Computed values

orthorhombic Zn<sub>2</sub>Cd<sub>2</sub>S<sub>2</sub>SeTe in Aem2 was studied in LDA (remark: doubtful: it includes the strain energy of another functional's geometry), where its energy relative to the ordered C2 structure equals 7.760 meV/atom.

tetragonal CaCu<sub>6</sub>As<sub>2</sub> in P4/mmm (shear strain of +1.12% between the [110] and [001] directions) was studied in r2SCAN, where its average distance from each atom to its closest neighbor equals 2.503 Å.

Within SevenNet-0 (machine-learned potential), Ge2SeTe in Cm is found to have a K<sub>0</sub> of 25 GPa. When Ge2SeTe (alloy, R3m) is measured, the bulk modulus is 43 GPa (synchrotron powder XRD in a diamond anvil cell).

Mg3VCo4 in R-3m was studied in r2SCAN, where its heat of formation equals 0.17 eV atom⁻¹.